3R-MoS2 (R3m): theory against experiment

### Volume
| source | value | notes |
|---|---|---|
| CHGNet 0.3.0+D3(BJ) (machine-learned potential) | 17.45 Å³/atom | calculated |
| r2SCAN+D3(BJ) | 17.81 Å³/atom | calculated |
| optB88-vdW | 18.38 Å³/atom | calculated |
| r2SCAN+rVV10 | 18.03 Å³/atom | calculated |
| SevenNet-l3i5+D3(BJ) (machine-learned potential) | 17.35 Å³/atom | calculated |
| DFT-LDA | 16.83 Å³/atom | calculated |
| PBE+D3(BJ) | 17.17 Å³/atom | calculated |
| vdW-DF2 | 20.21 Å³/atom | calculated |
| r2SCAN+D4 | 18.12 Å³/atom | calculated |
| MACE-MPA-0+D3(BJ) (machine-learned potential) | 17.51 Å³/atom | calculated |
| vdW-DF3-opt2 | 17.69 Å³/atom | calculated |
| PET-OMat-S+D3(BJ) (machine-learned potential) | 17.45 Å³/atom | calculated |
| PBE+rVV10L | 18.16 Å³/atom | calculated |
| rVV10 | 18.46 Å³/atom | calculated |
| expt. | 17.61 Å³/atom | diffraction |
| expt. | 17.68 Å³/atom | diffraction |
| expt. | 17.73 Å³/atom | diffraction |

### C33
| source | value | notes |
|---|---|---|
| DFT-LDA | 58.8 GPa | calculated |
| r2SCAN+rVV10 and r2SCAN | 43.9 GPa | calculated |
| PBE+D3(BJ) | 58.14 GPa | calculated |
| PET-MAD-S 1.6+D3(BJ) (machine-learned potential) | 50.43 GPa | calculated |
| r2SCAN+rVV10 | 44.7 GPa | calculated |
| SevenNet-l3i5+D3(BJ) (machine-learned potential) | 67.56 GPa | calculated |
| expt. | 48.32 GPa | 3-layer polytype, Raman interlayer breathing modes |
| expt. | 48.3 GPa | extrapolated to the bulk, at room temperature, by Raman spectroscopy of interlayer modes, on thin flakes of 2 to 13 layers |

### Lattice constant a
| source | value | notes |
|---|---|---|
| PBE+D3(BJ) | 3.152 Å | calculated |
| r2SCAN+D3(BJ) | 3.171 Å | calculated |
| r2SCAN+rVV10 | 3.175 Å | calculated |
| rev-vdW-DF2 | 3.171 Å | calculated |
| HSE06+D3 | 3.136 Å | calculated |
| rVV10 | 3.217 Å | calculated |
| expt. | 3.16 Å | 3R |

### C44
| source | value | notes |
|---|---|---|
| SevenNet-l3i5+D3(BJ) (machine-learned potential) | 13.27 GPa | calculated |
| r2SCAN+rVV10 and r2SCAN | 15.6 GPa | calculated |
| PET-MAD-S 1.6+D3(BJ) (machine-learned potential) | 16.29 GPa | calculated |
| r2SCAN+rVV10 | 16.1 GPa | calculated |
| PBE+D3(BJ) | 23.47 GPa | calculated |
| DFT-LDA | 25.34 GPa | calculated |
| expt. | 16.9 GPa | 3-layer polytype, Raman interlayer shear modes |

### Density
| source | value | notes |
|---|---|---|
| HSE06+D3 | 5.34 g/cm³ | calculated |
| r2SCAN+rVV10 | 4.91 g/cm³ | calculated |
| vdW-DF3-opt2 | 5.01 g/cm³ | calculated |
| r2SCAN+D4 | 4.89 g/cm³ | calculated |
| r2SCAN+D3(BJ) | 4.965 g/cm³ | calculated |
| vdW-DF-cx | 5.06 g/cm³ | calculated |
| PBE+D3(BJ) | 5.16 g/cm³ | calculated |
| rVV10 | 4.8 g/cm³ | calculated |
| rev-vdW-DF2 | 4.964 g/cm³ | calculated |
| expt. | 5.0098 g/cm³ | 3R, single crystal |

### Lattice constant c
| source | value | notes |
|---|---|---|
| rev-vdW-DF2 | 18.44 Å | calculated |
| rVV10 | 18.48 Å | calculated |
| PBE+D3(BJ) | 17.96 Å | calculated |
| r2SCAN+D3(BJ) | 18.41 Å | calculated |
| HSE06+D3 | 18.64 Å | calculated |
| r2SCAN+rVV10 | 18.54 Å | calculated |
| expt. | 18.45 Å | molybdenite-3R |
| expt. | 18.38 Å | 3R |
| expt. | 18.33 Å | 3R |

### Bulk modulus
| source | value | notes |
|---|---|---|
| DFT-LDA | 67.44 GPa | calculated |
| r2SCAN+rVV10 | 58 GPa | calculated |
| PBE+D3(BJ) | 62.85 GPa | calculated |
| r2SCAN+D4 | 55 GPa | calculated |
| PET-MAD-S 1.6+D3(BJ) (machine-learned potential) | 59.81 GPa | calculated |
| SevenNet-l3i5+D3(BJ) (machine-learned potential) | 66.55 GPa | calculated |
| expt. | 49 GPa | 3-layer polytype, powder, 300 K, synchrotron X-ray diffraction |